First-principles data

Compound & Symmetry & Case & Theory & Remark & Result & experiment \\
\hline
Lu2Si2O7 & C2/m & Sc substituting for Lu, 16.7% Sc & HSE06 & - & calculated largest gap near E$_{F}$ 6.577 eV; calculated HOMO-LUMO energy gap ΔE$_{HL}$ 6.577 eV & undoped Lu2Si2O7 (C2/m): optical gap = 7.15 eV (10 K, exciton peak in synchrotron VUV luminescence excitation) \\
RbMgBi & P4/nmm & neutral Rb vacancy, 24-atom cell, from the pure elements & HSE06 & doubtful: it includes the strain energy of another functional's geometry & E$_{f}$ 1.84 eV & - \\
GeRh$_{2}$Zn & No. 123 & - & r2SCAN-L & - & average DOS within approximately ±0.4 eV of the Fermi level 0.414 states/eV per atom & - \\
CoNiRuSi$_{2}$ & No. 51 & - & r2SCAN & - & E$_{f}$ -0.37 eV atom⁻¹ & - \\
As$_{4}$Ga$_{2}$Sr$_{3}$ & No. 15 & neutral point defect V$_{\mathrm{Ga}}$, supercell size: 36 atoms & PBEsol & - & total spin magnetic moment of the cell 0.926 μ_B; max. atomic spin moment m$_{s}$ 0.185 μ_B & - \\
Ga3NPAs & Cm & S substituting for As (site 1 of 2), 1 in 6 & r2SCAN & - & unit cell dimension a 12.20 Å; unit cell dimension b 3.693 Å; lattice constant c 10.31 Å; average bond length at the dopant site (4 nearest neighbors) 2.441 Å; relative change in volume per atom -0.130 % & - \\
AgCKO$_{3}$ & No. 54 & neutral point defect O$_{\mathrm{i}}$, supercell size: 24 atoms & r2SCANh & - & calculated largest gap near E$_{F}$ 1.377 eV; calculated HOMO-LUMO energy gap ΔE$_{HL}$ 1.002 eV; total spin magnetic moment of the cell 2 μ_B; max. atomic spin moment m$_{s}$ 0.804 μ_B & - \\
Al$_{6}$GaN$_{8}$Sc & No. 6 & neutral point defect V$_{\mathrm{N}}$ (site 4 of 8), supercell size: 32 atoms & r2SCAN & - & average nearest-neighbor outward relaxation at the defect site -0.058 Å; maximum atomic displacement in the host lattice 0.141 Å & - \\
S$_{5}$Sn$_{4}$(001) surface & No. 87 & thickness t = 8.3 Å & PBEsol & - & surface energy 0.29 J m-2 & - \\
Bi$_{2}$O$_{6}$Ra & No. 12 & - & r2SCAN & - & CBM effective mass 0.41 m_e & - \\
V2Ni3PtSi6 & Fmm2 & - & r2SCAN & - & average distance from Pt to its 8 nearest neighbors 2.478 Å & - \\
BaCaLa(100) surface & No. 129 & thickness t = 9.8 Å & BEEF-vdW & doubtful: it includes the strain energy of another functional's geometry & surface energy 0.55 J m-2 & - \\
OSb$_{2}$Sr$_{4}$(100) surface & No. 107 & thickness t = 12.3 Å & AM05 & doubtful: it includes the strain energy of another functional's geometry & surface energy 0.81 J m-2 & - \\
Ni8P & I4/mmm & Co substituting for Ni (next to 11 Ni and 1 P), 1 in 24 & PBEsol+DMFT & - & largest persistent d-electron local moment in the paramagnet 0.966 μ_B; highest instantaneous on-site magnetic moment of the d electrons 1.617 μ_B & - \\
Ag$_{3}$K$_{4}$LiS$_{8}$Ti$_{2}$ & No. 1 & - & PBEsol & - & median photon energy hν for optical transitions 3.566 eV; E$_{mix}$ (ref. K$_{2}$Ag$_{2}$TiS$_{4}$ and K$_{2}$Li$_{2}$TiS$_{4}$, both P1) -9.125 meV/atom & - \\
CoGe & Pnma & (100) surface, 5.4 Å film & BEEF-vdW & doubtful: it includes the strain energy of another functional's geometry & surface energy 1.95 J m-2 & - \\
Mg2CdZnSe4 & I-42m & (100) surface, 14.8 Å film & TM & - & CBM depth below vacuum 5.20 eV & - \\
CoPt$_{8}$(100) surface & No. 139 & thickness t = 4.1 Å & r2SCAN & - & surface energy 2.19 J m-2 & - \\
hexagonal Bi$_{2}$Ge$_{2}$Te$_{5}$ & - & neutral point defect V$_{\mathrm{Te}}$ (next to 3 Ge), 36-atom cell, μ$_{i}$ = μ$_{i}$(pure element) & r2SCAN+rVV10 & - & E$_{f}$ 2.25 eV & - \\
InSe$_{2}$V(11$\bar{2}$0) surface & No. 187 & thickness t = 4.9 Å & HSE06 & doubtful & calculated minimum direct energy gap 0.619 eV & - \\
β-MoSi$_{2}$ & No. 180 & point defect Mn$_{\mathrm{Mo}}$, site fraction 1/9 & TPSSh & doubtful: the moment doesn't fit the electron count, so bands are partly filled on this k-mesh & calculated HOMO-LUMO energy gap ΔE$_{HL}$ 0.000 eV; total spin magnetic moment of the cell 1.25 μ_B; max. atomic spin moment m$_{s}$ 1.706 μ_B & - \\
C$_{2}$CrSc$_{2}$ & No. 12 & point defect Nb$_{\mathrm{Sc}}$ (4-fold site), site fraction 1/12 & PBEsol & - & ΔE$_{sub}$ -0.21 eV & - \\
MoNi$_{2}$Pt & No. 139 & - & PET-OMat-S (machine-learned potential) & - & lowest zone-center optical phonon frequency (negative if imaginary) 142.2 1/cm & - \\
BaMoO$_{4}$(100) surface & No. 11 & thickness t = 13.8 Å & HISS+SOC & - & ionization energy 7.86 eV & - \\
Ba3ScO & Pm-3m & - & N12 & - & volume 34.2 A^3/atom & - \\
AsAuSr(11$\bar{2}$0) surface & No. 187 & thickness t = 11.0 Å & PBEsol & - & calculated electronic band gap 0.00 eV & - \\
NaCl-type NpSe(110) surface & - & thickness t = 12.1 Å & LDA & - & average DOS within approximately ±0.2 eV of the Fermi level 4.227 states/eV per atom; spin polarisation of the electronic states near the Fermi level 86.92 %; max. atomic spin moment m$_{s}$ 3.791 μ_B & - \\
ClIRb & No. 2 & - & SevenNet-0 (machine-learned potential) & - & volume 44.2 A^3/atom & - \\
IrPtSc$_{2}$ & No. 123 & - & WC & - & Fermi-surface average of v$_{F}$ 5.896 10⁵ m/s & - \\
NbCo7 & Fm-3m & Ta substituting for Nb, 1 in 4 & PBEsol & - & average DOS within approximately ±0.4 eV of the Fermi level 1.210 states/eV per atom; spin polarisation of the electronic states near the Fermi level -38.09 %; total spin magnetic moment of the cell 32.85 μ_B; max. atomic spin moment m$_{s}$ 1.744 μ_B & - \\
Cu$_{2}$PdSc$_{8}$ & No. 12 & - & r2SCAN & - & unit cell dimension a 16.01 Å; unit cell dimension b 4.736 Å; lattice constant c 6.320 Å & - \\
F$_{4}$Zr & No. 68 & 2D slab, number of layers: 2 & AM05 & - & CBM depth below vacuum 4.22 eV & - \\